Computed values

Tl3Br2I (P-6m2)
functional: HSE06@PBE
calculated VBM–CBM gap: 2.20 eV

Janus SnSSe (P3m1), (0001)-plane biaxial strain: -1.5%
functional: GW (G₀W₀@LDA)
calculated VBM–CBM gap: 1.05 eV
experiment: SnSSe (alloy, P-3m1): band gap 1.59 eV (nanostructure, diffuse reflectance)

aluminium arsenide (F-43m), same cell size and shape as AlP
functional: GW (G₀W₀@PBE)
calculated VBM–CBM gap: 2.00 eV
experiment: unstrained AlAs (zincblende, F-43m): band gap 2.13 eV (300 K)

ordered Ge0.5Si0.5O2 (P21/c), uniaxial strain ε = -0.5% along [100]
functional: HSE06@PBE
calculated VBM–CBM gap: 4.75 eV